DFT results

Formula  Space group  System  Method  Remark  Result  expt.
zinc-blende BP  F-43m  -  DFT (PBE)  -  polycrystalline Poisson's ratio ν (Hill average) 0.124; HV (empirical estimate) 24.55 GPa; polycrystalline longitudinal sound velocity 11.32 km s⁻¹; S-wave velocity of the polycrystalline material 7.419 km s⁻¹; Debye temperature from elastic constants 1065 K  Poisson's ratio = 0.15 (polycrystal, derived from nanoindentation modulus and X-ray bulk modulus), Vickers hardness = 33 GPa (indentation), Debye temperature = 985 K
CdPb3TeSe3  Cm, #8  -  DFT (PBEsol)  doubtful  minimum optical phonon frequency ω_min at the Γ point (imaginary modes negative) 22.56 cm^-1  -
Sc3BN4  Pm, #6  at 6 GPa  MACE-MPA-0 (machine-learned potential)  -  atomic volume 12 Å3/atom  -
γ-LiBO2  -  -  HSE06@PBE  -  computed lowest direct band-gap energy E_dir 9.273 eV  LiBO2 (P21/c): optical gap = 7.56 eV (vacuum-UV transmission cutoff)
Sb2SeTe2  -  2D form, +3% uniaxial strain along a shortest lattice vector  HSE06@PBE  -  IP 5.3 eV  -
MgZnO2  P4mm  +1.5% uniaxial strain along [001], other dimensions held  DFT (PBEsol)  -  strain energy 1.564 meV/atom; σ_uniaxial (tensile > 0) 3.791 GPa  -
TiMoCN  P3m1  -  PET-MAD-S 1.6 (machine-learned potential)  -  K0 267 GPa  -
MgTaInC  P-6m2  -  SevenNet-l3i5 (machine-learned potential)  -  minimum optical phonon frequency ω_min at the Γ point (imaginary modes negative) 30.06 cm^-1  -
TeTiO4  Cmmm, #65  -  LDA+U  -  orientationally averaged effective hole mass (harmonic average) 2.050 mₑ  -
GdCo4B  P6/mmm, #191  -  PBE+U  -  formation energy -0.3 eV per atom  -
TaNb2CN2  P3m1, #156  -  MACE-MPA-0 (machine-learned potential)  -  atomic volume 11 Å3/atom  -
SnGe  Pmma, #51  -  DFT (PBE)  -  formation energy 0.1 eV per atom  -